GGA-PBEsol predicts that NiGe2 [Cmce] (+2% biaxial strain in the (001) plane, other dimensions held) has an electronic DOS in a window of about ±0.4 eV centered on the Fermi energy of 0.387 states/eV per atom and an average in-plane normal stress (+ tensile, − compressive) of 5.538 GPa.
GGA-PBE gives Dy3FeGaSe7 [P63] an E_f of -1.56 eV/atom.
PW91 predicts that LaNiCdSi [Cmmm] (remark: doubtful: it includes the strain energy of another functional's geometry) has an E_f of -0.50 eV/atom.
GLLB-SC gives bütschliite K2CaC2O6 (uniaxial [1-100] strain of +3%) a calculated energy band gap of 7.98 eV.
GGA-PBE gives AlPb [R-3m] an electronic DOS in a window of about ±0.2 eV centered on the Fermi energy of 0.478 states/eV per atom and a mean magnitude of the group velocity on the Fermi surface of 12.30 10⁵ m/s.
GGA-PBE predicts that layered perovskite Sr2RuO4 [I4/mmm] (+3% biaxial strain in the (100) plane) (remark: doubtful) has a maximum atom-resolved spin moment of 0.142 Bohr magnetons and an E_strain of 14.61 meV atom⁻¹.
revPBE predicts that SnSi2C3 [I-4m2] has a me* of 0.30 m_0.
GGA-PBE gives VNbSe4 [Cmmm] an electronic DOS in a window of about ±0.2 eV centered on the Fermi energy of 0.722 states/eV per atom, a spin polarization near the Fermi level of 17.79 % and a maximum atom-resolved spin moment of 0.616 Bohr magnetons.
PBE0@PBE gives Na2ClBr [R-3m] (biaxial ε∥ = +1%, (10-10) plane) a calculated energy band gap of 6.01 eV.
GGA-PBE predicts that Pb6HgZnSe8 [P2/m] has an E_f of -0.48 eV/atom.
r²SCAN gives Nb6SiC2N3 [Amm2] a volume of 12.1 Å³ per atom.
GGA-PBEsol gives copper cobalt tin selenide [Fmm2] (under 1.5 GPa pressure) an electronic DOS in a window of about ±0.4 eV centered on the Fermi energy of 0.491 states/eV per atom and a maximum atom-resolved spin moment of 1.740 Bohr magnetons.
GGA-PBEsol predicts that beta-niobyl phosphate [Pnma] (uniaxial [100] strain of +1%) has a volume of 14.7 Å³ per atom. In experiments on unstrained NbPO5 (Pnma), the volume is 14.25 Å³/atom (diffraction).
SCAN gives Ti3VNi2Al6 [P2/m] an electronic DOS in a window of about ±0.4 eV centered on the Fermi energy of 0.587 states/eV per atom.
HSE03 gives an atomically thin sheet of WSSe (at the lattice parameters of PtSSe) (remark: doubtful: this k-mesh is coarse for a metal) a work function Φ of 5.14 eV.
GGA-PBE gives NbWSi4 [Amm2] (ε_biax = +2.25% in the (010) plane, all other strains zero) an electronic DOS in a window of about ±0.2 eV centered on the Fermi energy of 0.624 states/eV per atom, an E_strain of 16.77 meV atom⁻¹ and an average in-plane normal stress (+ tensile, − compressive) of 7.901 GPa.
PET-OMat-S (machine-learned potential) gives GeCPb6 [Cm] an incompressibility of 31 GPa.
PBE+D3(BJ) predicts that AlB3N4 [Imm2] (under 0.5 GPa pressure) has a me* of 0.62 m_0.
GGA-PBEsol gives cubic tungstia (biaxial ε∥ = +1%, (001) plane) a volume of 14.1 Å³ per atom. Experimentally, unstrained WO3 (P21/c) has a volume of 13.22 Å³/atom (diffraction).
GGA-PBEsol predicts that rutile germanium(IV) oxide (biaxial ε∥ = -1%, (001) plane) has a calculated smallest valence-to-conduction band gap at the same k-point of 1.236 eV. When unstrained GeO2 (rutile, P42/mnm) is measured, the optical gap is 5.35 eV (direct-allowed transition).
GGA-PBEsol gives Sn4PtTe10 [P-3m1] (under 8 GPa pressure) an electronic DOS in a window of about ±0.4 eV centered on the Fermi energy of 0.480 states/eV per atom.
MACE-MPA-0 (machine-learned potential) predicts that BST 50/50 [R3m] (biaxial ε∥ = -0.8%, (0001) plane) has an E_strain of 1.687 meV atom⁻¹ and an average in-plane normal stress (+ tensile, − compressive) of -2.650 GPa.
PET-OMat-S (machine-learned potential) gives Sn2HfGeN4 [Cm] a polycrystalline shear modulus in the Voigt-Reuss-Hill approximation of 44.16 GPa, an E_VRH of 112.5 GPa, a polycrystalline Poisson's ratio ν (Hill average) of 0.274, a longitudinal acoustic velocity (polycrystalline average) of 4.465 km s⁻¹, an aggregate shear-wave velocity VS of 2.490 km s⁻¹ and a Debye temperature from elastic constants of 328.5 K.
DFT-LDA gives BaSnS2 [P21/c] a unit cell dimension a of 6.009 Å, a b-axis length of 11.91 Å, a c of 6.162 Å, a theoretical density of 4.865 g/cc, an average nearest-neighbor distance of 2.673 Å and a conventional unit cell angle β of 97.53 degrees. Experiment gives it a = 6.092, b = 12.162, c = 6.246 Å (monoclinic, P21/c setting, powder XRD, on the paper's own axes) and a density of 4.65 g/cm³ (monoclinic, calculated from X-ray cell).